Q: What does r²SCAN give for Nb6AlGa [Pm-3]?
A: The computed band gap Eg is 0.00 eV.

Task: estimate the LDA result for a two-dimensional structure of NbWMoS6 [Cm] (thickness of 2 layers).
Answer: computed band gap Eg 0.00 eV

Q: What does HSE06@PBE give for a two-dimensional structure of MoTeSe?
A: The computed band gap Eg is 1.57 eV.

Task: estimate the PBEsol result for orthorhombic cesium lead bromide.
Answer: computed band gap Eg 2.72 eV

Task: estimate the HSE06 result for a two-dimensional structure of 4H-tin disulfide (thickness of 3 layers).
Answer: computed band gap Eg 2.13 eV
Experimentally, bulk SnS2 (4-layer polytype, P63mc) has a band gap of 2.22 eV (optical absorption).

Task: estimate the PBE result for a slab cut parallel to the (100) plane of SnGeSiN4 (approximately 14 Å thick, indexed in the unit cell of the ordered structure) (remark: doubtful: the gap is so narrow that the bands may be crossed or inverted).
Answer: computed band gap Eg 0.12 eV

Task: estimate the PBE result for a CdHgZn2S4(11-20) slab [P3m1] (slab thickness = 9.8 Å).
Answer: computed band gap Eg 1.62 eV

Q: What does mBJ give for Al4As3Bi [P-4m2]?
A: The computed band gap Eg is 1.15 eV.

Q: What does r2SCAN+D3(BJ) give for a two-dimensional structure of bismuth telluride (Bi2Te3) [R-3m] (thickness of 2 layers)?
A: The computed band gap Eg is 0.76 eV.
Measurements on Bi2Te3 (R-3m) find a band gap of 0.1 eV (film, 2 layers, Scanning tunnelling spectroscopy).

Task: estimate the AM05 result for a CoAuCuIn(110) slab [F-43m] (slab thickness = 6.4 Å).
Answer: computed band gap Eg 0.00 eV

Task: estimate the HSE06 result for chromium sulfide bromide (CrSBr) [Pmmn].
Answer: computed band gap Eg 1.73 eV
Experimentally, it has a band gap of 1.54 eV (FeOCl-type layered, scanning tunnelling spectroscopy).

Q: What does PBE0@PBE give for a NaSbTe2(11-20) slab [R-3m] (slab thickness = 6.5 Å)?
A: The computed band gap Eg is 1.10 eV.
As measured, bulk NaSbTe2 (alloy, Fm-3m) has a band gap of 0.47 eV.

Q: What does HSE06 give for the (110) surface of zinc-blende CuCl [F-43m] (5.6 Å film)?
A: The computed band gap Eg is 3.04 eV.
When bulk CuCl (zincblende, F-43m) is measured, the band gap is 3.43 eV (4.2 K, direct).

Task: estimate the r2SCAN+D3(BJ) result for a two-dimensional structure of In2TeSe [Pmn2_1] (thickness of 2 layers).
Answer: computed band gap Eg 1.34 eV

Task: estimate the HSE06@PBE result for Al4CO4 [Cmc21].
Answer: computed band gap Eg 5.09 eV

Task: estimate the PBE0@PBE result for the (0001) surface of Y2O3 [R-3c] (10.0 Å film).
Answer: computed band gap Eg 4.52 eV
Measurements on bulk Y2O3 (Ia-3) find a band gap of 5.6 eV (approximate value).

Q: What does PBE+D3(BJ) give for a two-dimensional structure of platinum disulfide (PtS2) [P-3m1] (thickness of 3 layers)?
A: The computed band gap Eg is 0.53 eV.
Experimentally, PtS2 (P-3m1) has an optical gap of 1.6 eV (nanostructure, 1 layer).

Q: What does HSE06@PBE give for Sr2CaGa3Ge3H3 [R3]?
A: The computed band gap Eg is 0.96 eV.

Q: What does HSE06@PBE give for InGa2Al3N6 [P31m]?
A: The computed band gap Eg is 3.42 eV.

Task: estimate the PBEsol result for a GeSiO4(001) slab [P2_1] (slab thickness = 21.1 Å).
Answer: computed band gap Eg 2.82 eV

Q: What does GLLB-SC give for an alpha-germanium telluride(11-20) slab [R3m] (slab thickness = 10.5 Å)?
A: The computed band gap Eg is 1.16 eV.
In the lab, bulk GeTe (R3m) shows an optical gap of 0.8 eV (crystalline, approximate absorption edge, probably Burstein-shifted above the true gap).

Task: estimate the LAK result for a GaAl4Sb5(100) slab [Imm2] (slab thickness = 8.7 Å).
Answer: computed band gap Eg 1.11 eV
In the lab, Al0.8Ga0.2Sb (alloy, F-43m) shows a band gap of 1.49 eV (300 K, cast ingot, p-type 8.6e17 to 2.8e18 cm-3, optical).

Task: estimate the HSE06 result for metacinnabar (mercury sulfide).
Answer: computed band gap Eg 0.51 eV
Experiment gives HgS (F-43m) an optical gap of 0.54 eV (film, absorption edge from transmission and reflection).

Task: estimate the revPBE result for a PNbS4(100) slab [I-4] (slab thickness = 8.4 Å) (remark: doubtful: the cells may differ in a second way, such as a distortion that only some of them made, so their differences needn't come from the stated change).
Answer: computed band gap Eg 0.57 eV

Q: What does HSE06@PBE give for tin dioxide (SnO2) [P3_121]?
A: The computed band gap Eg is 3.35 eV.
When SnO2 (P42/mnm) is measured, the band gap is 3.3 eV (powder, diffuse-reflectance absorption edge).

Q: What does optB88-vdW give for RbLaS2 [R-3m]?
A: The computed band gap Eg is 2.41 eV.
In experiments on RbLaS2 (R-3m), the band gap is 3.84 eV (doped, band edge in photoluminescence excitation).

Task: estimate the PBEsol result for a WMoN2(10-10) slab [P-3m1] (slab thickness = 4.9 Å).
Answer: computed band gap Eg 0.00 eV

Q: What does rVV10 give for copper(I) sulfate (Cu2SO4) [Fddd]?
A: The computed band gap Eg is 1.21 eV.

Task: estimate the LDA result for Mg2BiSb3O12 [Cmm2].
Answer: computed band gap Eg 0.57 eV

Task: estimate the PBEsol+D3(BJ) result for a two-dimensional structure of BiSbSeTe2 [P2_1/m] (thickness of 3 layers).
Answer: computed band gap Eg 0.39 eV

Q: What does HSE06@PBE give for SnHfSiO6 [P2]?
A: The computed band gap Eg is 5.26 eV.

Task: estimate the HSE06@PBE result for a tetragonal barium peroxide(110) slab [I4/mmm] (slab thickness = 16.0 Å) (remark: doubtful: the cell, or its vacuum, may be too small for this result).
Answer: computed band gap Eg 3.73 eV